First-principles data

With GGA-PBE, we obtain for RhIrO4 (space group #65) a volume per atom of 10.8 Å3/atom.
With PBE+D3(BJ), we obtain for ordered PtS0.5Se1.5 (space group #164) (P-3m1 configuration, 25% heteroatomic pairs) a volume per atom of 19.1 Å3/atom.
Calculations on ordered In0.5Al0.5GaS3 (space group #8) with GGA-PBEsol yield a volume per atom of 20.0 Å3/atom.
When Ru (P63/mmc) is measured, the volume is 13.57 Å³/atom (diffraction). With GGA-PBEsol, we obtain for hcp Ru (space group P63/mmc) a volume per atom of 13.3 Å3/atom.
In the lab, SiC (P63mc) shows a volume of 10.34 Å³/atom (8-layer polytype, diffraction). Calculations on 8H-silicon carbide (initial structure: P63mc, variant 1) with Vashishta (force field) yield a volume per atom of 10.3 Å3/atom.
With MACE-MPA-0 (machine-learned potential), we obtain for ordered Al0.25In0.75P0.25As0.75 (space group #6) (3 GPa) a volume per atom of 26.0 Å3/atom.
With MACE-MPA-0 (machine-learned potential), we obtain for Ni5Pd3 (space group #139) a volume per atom of 12.7 Å3/atom.
With PBE+D3(BJ), we obtain for AgCuF4 (space group P21/c) a volume per atom of 13.2 Å3/atom.
With PBE+U, we obtain for TaMn3B4O12 (space group R32) a volume per atom of 10.5 Å3/atom.
With r²SCAN, we obtain for CuZnS2 (space group #156) ((0001) plane strained biaxially by +1%) a volume per atom of 18.7 Å3/atom.
Calculations on LaCo9Ge4 (space group #140) with GGA-PBE yield a volume per atom of 13.2 Å3/atom.
Calculations on ordered Al1.5Ga0.5O3 (space group #8) with r²SCAN yield a volume per atom of 9.7 Å3/atom.
Calculations on CdZn5S6 (space group #156) with PET-OMAD-S (machine-learned potential) yield a volume per atom of 20.1 Å3/atom.
With MACE-MPA-0 (machine-learned potential), we obtain for ordered SnSe0.5Te0.5 (space group #166) a volume per atom of 30.1 Å3/atom.
As measured, LiI (Fm-3m) has a volume of 27.00 Å³/atom (diffraction). Calculations on cubic lithium iodide with LDA yield a volume per atom of 24.5 Å3/atom.
With PET-OMAD-S (machine-learned potential), we obtain for TaNbN2 (space group P-6m2) a volume per atom of 10.7 Å3/atom.
Calculations on GaIn3N4 (space group Pmm2) with MACE-MPA-0 (machine-learned potential) yield a volume per atom of 14.3 Å3/atom.
With GGA-PBE, we obtain for Co2Al13Cd (space group #38) ((001) plane strained biaxially by -1%) a volume per atom of 16.4 Å3/atom.
Calculations on AgGaSeS (space group I212121) with PET-OMat-S+D3(BJ) (machine-learned potential) yield a volume per atom of 22.8 Å3/atom.
Calculations on TiV3O8 (space group #25) with GGA-PBE (remark: doubtful: the cells may differ in a second way, such as a distortion that only some of them made, so their differences needn't come from the stated change) yield a volume per atom of 10.2 Å3/atom.
In experiments on unstrained PbZrO3 (Amm2), the volume is 14.36 Å³/atom (diffraction). With GGA-PBEsol, we obtain for PbZrO3 (space group Amm2) (+3% biaxial strain in the (001) plane) a volume per atom of 14.9 Å3/atom.
Experiment gives AgBiSe2 (R-3m) a volume of 24.77 Å³/atom (diffraction). Calculations on rhombohedral AgBiSe2 (space group R-3m) with GGA-PBEsol yield a volume per atom of 23.8 Å3/atom.
Calculations on TiWN2 (space group #123) with GGA-PBE yield a volume per atom of 9.9 Å3/atom.
Calculations on WMo2 (space group #12) ((001) plane strained biaxially by +1%) with PET-OMAD-S (machine-learned potential) yield a volume per atom of 15.6 Å3/atom.